How well do first-principles methods describe Mn5(TeO3)4Cl2 (P21/c)?

Volume: measured: 15.94 Å³/atom (293 K, diffraction) | calculated: r²SCAN+U+rVV10 15.52 Å³/atom